| compound | symmetry | case | method | result | lab value |
|---|---|---|---|---|---|
| CdZnTe2 | P3m1 | -0.8% biaxial strain in the (0001) plane | bond-order (force field) | atomic volume 30.4 Å3/atom | - |
| rutile MgF2 | - | -3.6% isotropic strain within the (001) plane | GGA-PBEsol | static k value 5.6 | unstrained MgF2 (P42/mnm): static permittivity 5.289 (powder, 300 K, capacitance at 1 kHz) |
| SrCaTi2O6 | Cmcm | - | GGA-PBE | enthalpy of formation -3.14 eV per atom | - |
| ordered Zr0.5Ti4.5Ge3 | #38 | +0.8% isotropic strain within the (010) plane | PET-OMat-S (machine-learned potential) | atomic volume 16.7 Å3/atom | - |